UO2(C2O4)·3H2O (P21/c): theory against experiment

Volume. Calculations give 11.63 Å³/atom with r2SCAN+rVV10. Measurements give 12.18 Å³/atom (diffraction).